{"formula": "anatase (TiO₂)", "xc": "DFT-LDA", "computed E_g^dir [eV]": 2.395, "expt.": "smallest direct gap = 3.5 eV (anatase)"}
{"formula": "beta-GaS", "case": "two-dimensional crystal, 1L", "xc": "PBE+rVV10L", "computed E_g^dir [eV]": 2.663, "expt.": "bulk GaS (hexagonal, P63/mmc): smallest direct gap = 3.05 eV"}
{"formula": "GeSi₂C₂Sn", "sg": "Cm", "case": "(010) facet, t_film = 6.9 Å", "xc": "r²SCAN", "computed E_g^dir [eV]": 0.610}
{"formula": "rock salt MgS", "sg": "Fm-3m", "case": "(001) facet, t_film = 7.8 Å", "xc": "r²SCAN", "computed E_g^dir [eV]": 3.899}
{"formula": "BaSnS2", "sg": "P21/c", "xc": "GGA-PBE", "computed E_g^dir [eV]": 1.700, "expt.": "band gap = 2.4 eV (monoclinic)"}
{"formula": "GaAl₂As₃", "case": "slab model of the (100) surface, ~10 Å thick ({110} of the parent cubic lattice)", "xc": "GGA-PBEsol", "computed E_g^dir [eV]": 1.186}
{"formula": "Li₂HfO₃", "sg": "C2/c", "case": "(010) facet, t_film = 4.5 Å", "xc": "HSE06@PBE", "computed E_g^dir [eV]": 3.603}
{"formula": "InGaAlAs₃", "sg": "Imm2", "case": "(100) facet, t_film = 8.2 Å", "xc": "HSE06@PBE", "computed E_g^dir [eV]": 1.773}
{"formula": "GeO₂", "case": "slab model of the (001) surface, about 9 Å thick, with selenium in place of the outermost oxygen", "xc": "HSE", "computed E_g^dir [eV]": 2.349}
{"formula": "SrBiS₂F", "sg": "P4/nmm", "case": "two-dimensional crystal, 1L", "xc": "HSE06@PBE", "computed E_g^dir [eV]": 1.284, "expt.": "SrBiS2F (P4/nmm): optical gap = 1.07 eV (at an unstated temperature, by optical absorption, on a powder)"}
{"formula": "Al₄PAsSb₂", "sg": "Cm", "case": "(010) facet, t_film = 6.2 Å", "xc": "HSE", "remark": "doubtful: the step to a band edge, which was taken from another method's bands, may not hold here", "computed E_g^dir [eV]": 0.738}
{"formula": "MgTe", "sg": "P6422", "case": "(10-10) surface, 6.5 Å film", "xc": "MS2", "computed E_g^dir [eV]": 2.703, "expt.": "bulk MgTe (F-43m): band gap = 3.5 eV (quoted in the Experimental column of Table 1)"}
{"formula": "Pb₃Sn₂Se₂Te₃", "sg": "Imm2", "case": "(010) facet, t_film = 12.5 Å", "xc": "GGA-PBEsol", "computed E_g^dir [eV]": 0.553}
{"formula": "Ga3AlIn2N6", "sg": "P31m", "xc": "HSE06@PBE", "computed E_g^dir [eV]": 2.395}
{"formula": "CdZnS₂", "sg": "R3m", "case": "(11-20) facet, t_film = 8.0 Å", "xc": "PBE0@PBE", "computed E_g^dir [eV]": 3.671}
{"formula": "Cd3MgZn2O6", "sg": "P31m", "case": "(10-10) surface, 10.1 Å film", "xc": "HSE06@PBE", "computed E_g^dir [eV]": 2.291}
{"formula": "Cd₅Se₃Te₂", "sg": "Imm2", "case": "(100) facet, t_film = 9.0 Å", "xc": "GGA-PBE", "computed E_g^dir [eV]": 1.354, "expt.": "CdSe0.6Te0.4 (hexagonal, P63mc): band gap = 1.55 eV (film, optical absorption)"}
{"formula": "WMo₂S₆", "sg": "Cm", "case": "two-dimensional crystal, 2L", "xc": "HSE", "computed E_g^dir [eV]": 1.721}
{"formula": "K₂S₃", "sg": "Cmc2₁", "case": "(100) facet, t_film = 7.3 Å", "xc": "GGA-PBE", "computed E_g^dir [eV]": 1.620}
{"formula": "Mg₃ZnO₄", "case": "slab model of the (100) surface, about 8 Å thick, with cadmium in place of the outermost magnesium", "xc": "GGA-PBE", "computed E_g^dir [eV]": 1.377}
{"formula": "marcasite-type FeP₂", "sg": "Pnnm", "case": "(010) facet, t_film = 16.8 Å", "xc": "HSEsol", "remark": "doubtful: the step to a band edge, which was taken from another method's bands, may not hold here", "computed E_g^dir [eV]": 1.524}
{"formula": "In₂S₂Se", "sg": "C2", "case": "(100) facet, t_film = 9.9 Å", "xc": "r2SCAN+D3(BJ)", "computed E_g^dir [eV]": 1.281}
{"formula": "ZrTiO4", "sg": "I-4m2", "case": "(100) surface, 3.9 Å film", "xc": "GGA-PBEsol", "computed E_g^dir [eV]": 3.774, "expt.": "bulk ZrTiO4 (alloy, Pbcn): band gap = 3.65 eV (diffuse reflectance at room temperature)"}
{"formula": "In2AlP2As", "sg": "Imm2", "case": "(010) surface, 12.4 Å film", "xc": "HSE", "computed E_g^dir [eV]": 1.958}
{"formula": "SnSiO4", "sg": "Cmmm", "case": "(010) surface, 12.9 Å film", "xc": "r2SCAN+D3(BJ)", "computed E_g^dir [eV]": 2.135}
{"formula": "In₃GaSe₃S", "sg": "Pm", "xc": "DFT-LDA", "computed E_g^dir [eV]": 0.216}
{"formula": "wolframite InNbO₄", "case": "(001) facet, t_film = 5.2 Å", "xc": "HSE06@PBE", "computed E_g^dir [eV]": 4.476}
{"formula": "MgHg2S2Se", "sg": "P3m1", "case": "(11-20) surface, 8.4 Å film", "xc": "HSE", "computed E_g^dir [eV]": 2.117}
{"formula": "rock salt PbS", "case": "(110) facet, t_film = 4.2 Å", "xc": "GGA-PBE", "computed E_g^dir [eV]": 1.950, "expt.": "bulk PbS (rocksalt, Fm-3m): smallest direct gap = 0.41 eV (300 K, direct)"}
{"formula": "InSe", "sg": "Pnnm", "case": "(001) facet, t_film = 10.3 Å", "xc": "HSE06@PBE", "computed E_g^dir [eV]": 1.254, "expt.": "bulk InSe (rhombohedral, R3m): smallest direct gap = 1.35 eV"}
{"formula": "SnGeO₄", "sg": "P2₁/c", "case": "(010) facet, t_film = 7.0 Å", "xc": "HSE03", "computed E_g^dir [eV]": 3.083}
{"formula": "MgZn₂Te₃", "sg": "P3m1", "case": "(11-20) facet, t_film = 8.9 Å", "xc": "GGA-PBE", "computed E_g^dir [eV]": 1.942}